Computed values

Calculations on a sulfur atom occupying a fluorine lattice site (S_F) (3-fold site) in β-Na2ThF6 (1 in 18) with rMS-RPBEl yield a calculated maximum bandgap in the neighbourhood of the Fermi energy of 3.458 eV and a calculated E_gap (HOMO-LUMO) of 1.141 eV.
With MS2, we obtain for Ge2SSe (space group Pmn21) a calculated maximum bandgap in the neighbourhood of the Fermi energy of 1.103 eV and a calculated E_gap (HOMO-LUMO) of 1.103 eV. In the lab, Ge2SSe (alloy, Pnma) shows a band gap of 1.28 eV (optical absorption).
Calculations on SnPtO4 (space group I41md) with r²SCAN yield a calculated maximum bandgap in the neighbourhood of the Fermi energy of 1.256 eV and a calculated E_gap (HOMO-LUMO) of 1.256 eV.
Calculations on an aluminum atom occupying a silicon lattice site (Al_Si) (site 1 of 2) in orthorhombic SiAs2 (1 in 16) with r2SCAN+D4 yield a calculated maximum bandgap in the neighbourhood of the Fermi energy of 0.863 eV and a calculated E_gap (HOMO-LUMO) of 0.000 eV.
With HSE, we obtain for a neutral hafnium vacancy (V_Hf) in Hf2SnGeO8 (space group C2/m) (36-atom cell) (remark: doubtful) a calculated maximum bandgap in the neighbourhood of the Fermi energy of 1.948 eV.
With HSE, we obtain for Zn6STe5 (space group Pm) a calculated maximum bandgap in the neighbourhood of the Fermi energy of 1.748 eV and a calculated E_gap (HOMO-LUMO) of 1.748 eV.
Calculations on a neutral germanium-on-cadmium antisite defect (Ge_Cd) in Cd2GeSe4 (space group I-42m) (35-atom cell) with HSE yield a calculated maximum bandgap in the neighbourhood of the Fermi energy of 1.405 eV and a calculated E_gap (HOMO-LUMO) of 1.405 eV.
With HSE, we obtain for Al5B20C2N23 (space group P1) (far pair) (remark: doubtful: the moment doesn't fit the electron count, so bands are partly filled on this k-mesh) a calculated maximum bandgap in the neighbourhood of the Fermi energy of 2.966 eV, a calculated E_gap (HOMO-LUMO) of 0.000 eV, a total spin magnetic moment of the cell of 1 μ_B and a max. atomic spin moment m_s of 0.325 μ_B.
With DD-r2SCANH, we obtain for a magnesium atom occupying a gold lattice site (Mg_Au) (site 2 of 2) in CsAuF4 (space group C2/m) (1 in 4) a calculated maximum bandgap in the neighbourhood of the Fermi energy of 5.077 eV, a calculated E_gap (HOMO-LUMO) of 2.303 eV, a total spin magnetic moment of the cell of 1 μ_B and a max. atomic spin moment m_s of 0.276 μ_B.
Calculations on a cadmium atom occupying a bismuth lattice site (Cd_Bi) (site 1 of 2) in triclinic BiTaO4 (1 in 4) with DD-RSH-CAM yield a calculated maximum bandgap in the neighbourhood of the Fermi energy of 2.772 eV, a calculated E_gap (HOMO-LUMO) of 1.640 eV, a total spin magnetic moment of the cell of 1 μ_B and a max. atomic spin moment m_s of 0.273 μ_B. In experiments on undoped BiTaO4 (P-1), the band gap is 3.06 eV (powder, UV-vis diffuse reflectance).
With r²SCAN, we obtain for a platinum atom occupying a silver lattice site (Pt_Ag) in Rb2AgBr3 (space group Pnma) (1 in 8) a calculated maximum bandgap in the neighbourhood of the Fermi energy of 0.933 eV and a calculated E_gap (HOMO-LUMO) of 0.832 eV.
With HSE, we obtain for AcAuAsH (space group P3m1) a calculated maximum bandgap in the neighbourhood of the Fermi energy of 0.498 eV and a calculated E_gap (HOMO-LUMO) of 0.498 eV.
With optB88-vdW, we obtain for ferroelectric LiTaO3 (space group R3c) a calculated maximum bandgap in the neighbourhood of the Fermi energy of 3.888 eV and a calculated E_gap (HOMO-LUMO) of 3.888 eV. As measured, it has a band gap of 4.8 eV.
Calculations on CsK2RhO2 (space group I4/mmm) with HSE yield a calculated maximum bandgap in the neighbourhood of the Fermi energy of 2.692 eV, a calculated E_gap (HOMO-LUMO) of 2.692 eV and a max. atomic spin moment m_s of 1.243 μ_B.
With HSE03, we obtain for a neutral oxygen vacancy (V_O) (site 2 of 2) in BaSr2Ti3O9 (space group P-3m1) (30-atom cell) (remark: doubtful: the moment doesn't fit the electron count, so bands are partly filled on this k-mesh) a calculated maximum bandgap in the neighbourhood of the Fermi energy of 1.977 eV, a calculated E_gap (HOMO-LUMO) of 0.000 eV, a total spin magnetic moment of the cell of 1.549 μ_B and a max. atomic spin moment m_s of 0.180 μ_B.
With HSE, we obtain for BaYSe2F (space group P4/mmm) a calculated maximum bandgap in the neighbourhood of the Fermi energy of 2.317 eV and a calculated E_gap (HOMO-LUMO) of 2.317 eV.
With PBE0, we obtain for Ag3Cu3P2S8 (space group P1) a calculated maximum bandgap in the neighbourhood of the Fermi energy of 3.104 eV and a calculated E_gap (HOMO-LUMO) of 3.104 eV. As measured, Ag1.5Cu1.5PS4 (alloy, Pmn21) has a band gap of 2.37 eV (diffuse reflectance).
With HSE, we obtain for a neutral gallium vacancy (V_Ga) in GaAl3AsSb3 (space group Amm2) (32-atom cell) a calculated maximum bandgap in the neighbourhood of the Fermi energy of 0.774 eV and a calculated E_gap (HOMO-LUMO) of 0.000 eV.
Calculations on a tungsten atom occupying a tellurium lattice site (W_Te) in double perovskite Ba2MgTeO6 (1 in 4) with evGW@r2SCAN yield a calculated maximum bandgap in the neighbourhood of the Fermi energy of 5.491 eV and a calculated E_gap (HOMO-LUMO) of 5.491 eV.
Calculations on Hf3ZrO8 (space group Pmm2) with HSE06@PBE yield a calculated maximum bandgap in the neighbourhood of the Fermi energy of 6.425 eV and a calculated E_gap (HOMO-LUMO) of 6.425 eV.
With GGA-PBEsol, we obtain for Cu2ZnSnS4 (space group Pmn21) a calculated maximum bandgap in the neighbourhood of the Fermi energy of 0.610 eV and a calculated E_gap (HOMO-LUMO) of 0.038 eV.
With r2SCAN0, we obtain for KMgCl3 (space group P4/mbm) a calculated maximum bandgap in the neighbourhood of the Fermi energy of 7.357 eV and a calculated E_gap (HOMO-LUMO) of 7.357 eV.
Calculations on Cd5B3O9F (space group Cm) with EV93 yield a calculated maximum bandgap in the neighbourhood of the Fermi energy of 2.267 eV and a calculated E_gap (HOMO-LUMO) of 2.267 eV.
Calculations on Ac2PH2Br (space group P-3m1) with HSE yield a calculated maximum bandgap in the neighbourhood of the Fermi energy of 2.285 eV and a calculated E_gap (HOMO-LUMO) of 2.285 eV.